Simulation summary

Q: What does CHGNet 0.3.0 (machine-learned potential) give for InGaN2 (Pmn21)?
A: The Debye characteristic temperature from elastic data is 362.0 K.

Q: What does LDA give for a neutral Na vacancy (11-fold site) in Na6S5O (P31m) (36-atom cell, from the pure elements) (remark: doubtful: it includes the strain energy of another functional's geometry)?
A: The formation energy is 2.30 eV.

Q: What does LAK give for the (010) surface of marcasite-type FeP2 (Pnnm) (8.4 Å film) (remark: doubtful)?
A: The electron affinity (EA) is 5.33 eV.

When WO2 (P21/c) is measured, the volume is 11.09 Å³/atom (diffraction).
Q: What does PBEsol give for rutile WO2 (P42/mnm)?
A: The V/N is 11.0 A^3/atom.

Q: What does HSE06 give for O substituting for F (site 2 of 4) in Mg3NiF8 (P2/m) (12.5% O) (remark: doubtful)?
A: The computed maximum gap around the Fermi energy is 3.100 eV.

Q: What does LDA give for hcp hafnium metal(10-10) surface (21.9 Å thin film)?
A: The average DOS within approximately ±0.2 eV of the Fermi level is 1.052 states/eV per atom.

Task: estimate the PBE result for the neutral Nb vacancy (V_Nb) in monoclinic YNbO4 (yttrium orthoniobate) (P21, #4) (vs. pure elements, 24 atoms/cell) (remark: doubtful: it includes the strain energy of another functional's geometry).
Answer: formation energy 15.02 eV

Q: What does PBEsol give for tetragonal silicon(IV) sulfide(110) surface (I-42d, #122) (7.6 Å thin film)?
A: The surface formation energy is 0.70 J/m^2.

Q: What does HSE06@PBE give for the (11-20) surface of hexagonal Na3LiS4 (sodium lithium sulfide) (P-6m2, #187) (10.8 Å thin film)?
A: The computed minimum direct band gap is 2.245 eV.

Task: estimate the PBE result for orthorhombic disilver sulfate (Fddd, #70).
Answer: computed minimum direct band gap 1.444 eV

Q: What does PBE give for Mn substituting for Li in rock-salt LiBr (Fm-3m) (6.25% Mn)?
A: The a is 5.522 Å, the mean dopant–neighbour distance over the 6 closest atoms is 2.760 Å and the atomic volume change ΔΩ/Ω0 is 0.518 %.

Task: estimate the PBEsol result for tetragonal BaTeS2(100) surface (P-421m, #113) (10.8 Å thin film).
Answer: surface formation energy 0.40 J/m^2

Task: estimate the r²SCAN result for the neutral Mg vacancy (V_Mg) in tetragonal Mg4GeSiO8 (I-4, #82) (calculated in a cell of 28 atoms).
Answer: total magnetic moment per cell 2 μ_B and largest single-site spin moment (m_max) 0.336 μ_B

Q: What does PBE give for In substituting for Cr in Rb2KCrF6 (Fm-3m) (1 in 4)?
A: The computed maximum gap around the Fermi energy is 2.386 eV and the computed E_gap (HOMO-LUMO) is 2.386 eV.

Q: What does WC give for the (001) surface of PdSe2 (Pa-3) (9.3 Å film) (remark: doubtful)?
A: The average DOS within approximately ±0.2 eV of the Fermi level is 0.471 states/eV per atom.

Q: What does PBE+D3(BJ) give for rhombohedral AlGa2B2P5(11-20) surface (R3m, #160) (7.2 Å thin film)?
A: The electron affinity (EA) is 4.29 eV.

Task: estimate the PBEsol result for orthorhombic Cd3Zn2Te5 (cadmium zinc telluride) (Imm2, #44) (remark: doubtful: it includes the strain energy of another functional's geometry).
Answer: formation energy per atom -0.37 eV/atom

Q: What does PBE give for rhombohedral Na2TiWO6 (sodium titanium tungsten oxide) (R3, #146)?
A: The formation energy per atom is -2.40 eV/atom.

Q: What does rSCAN give for an atomically thin sheet of Cr2Si2Te5S?
A: The net magnetic moment μ is 0.60 μB per atom.

Q: What does PBE give for a neutral Se-on-Ga antisite (Se_Ga) (site 3 of 3) in a sheet of AlGa5Se6 (aluminum gallium selenide) (calculated in a cell of 36 atoms)?
A: The thickness between the outermost atoms is 5.537 Å, the average outward relaxation of the first-neighbor shell around the defect is 0.214 Å and the max. displacement of host atoms is 0.673 Å.

Q: What does r²SCAN give for a N-for-O substitution (N_O) (site 3 of 3) in Ruddlesden–Popper V2Sr3O7 (7.14% N substitution) (remark: doubtful: the average over energy may be far from the value at the Fermi level itself, and can even change the other way)?
A: The average DOS within approximately ±0.4 eV of the Fermi level is 0.271 states/eV per atom.

Q: What does HSE06 give for S substituting for Te (next to 2 Hf and 1 Te) in a sheet of HfTe5 (5% S) (remark: doubtful: the k-points may have missed a band edge, or a crossing of bands)?
A: The IP is 4.44 eV.

Q: What does LDA give for the (001) surface of PdNi (C2/m) (17.3 Å film)?
A: The net magnetic moment μ is 0.52 μB per atom.

Task: estimate the PBE result for orthorhombic Zr2HfCN2(010) surface (Imm2, #44) (9.2 Å thin film).
Answer: average nearest-neighbor distance 2.209 Å, geometric slab thickness excluding atomic radii 6.993 Å and shortest interatomic distance 2.100 Å

Task: estimate the PBE result for orthorhombic Hf3NbTi4Si8 (hafnium niobium titanium silicide) (Pmm2, #25).
Answer: D_calc 6.816 g/cm^3, average nearest-neighbor distance 2.640 Å, a 3.726 Å, b 7.615 Å, c-axis lattice parameter 8.970 Å and mean bond length at the Hf site for 12-fold coordination 2.881 Å

Task: estimate the PET-OMAD-S (machine-learned potential) result for hexagonal Ga2CuSiN4 (P-6m2, #187) (remark: without LO-TO splitting).
Answer: highest-frequency Γ mode without LO–TO splitting 684 cm^-1

Task: estimate the PBEsol result for a Zr-for-Y substitution (Zr_Y) in CaC2-type yttrium dicarbide (on 1 of 8 sublattice sites).
Answer: substitution energy E_sub 0.61 eV

Q: What does PBE give for a neutral Ge-on-Si antisite (Ge_Si) in rhombohedral Mg4SiGe (R-3m, #166) (24-atom supercell under +1.6% (0001) biaxial strain ({111} of the parent cubic lattice))?
A: The average outward relaxation of the first-neighbor shell around the defect is 0.009 Å and the max. displacement of host atoms is 0.010 Å.

Q: What does LDA give for monoclinic YTaSe6 (yttrium tantalum selenide) (Pm, #6)?
A: The average DOS within approximately ±0.2 eV of the Fermi level is 0.243 states/eV per atom.

Task: estimate the PBEsol result for a film, in (0001) orientation, of Cu3Sn intermetallic (approximately 8 Å thick, with Ir on the outermost Sn sites).
Answer: vacuum work function 5.03 eV

Q: What does SevenNet-0 (machine-learned potential) give for the (100) surface of tetragonal KNi2Se2 (potassium nickel selenide) (I4/mmm, #139) (5.8 Å thin film)?
A: The surface formation energy is 0.13 J/m^2.

Task: estimate the r²SCAN result for monoclinic CoGe (C2/m).
Answer: V/N 13.0 A^3/atom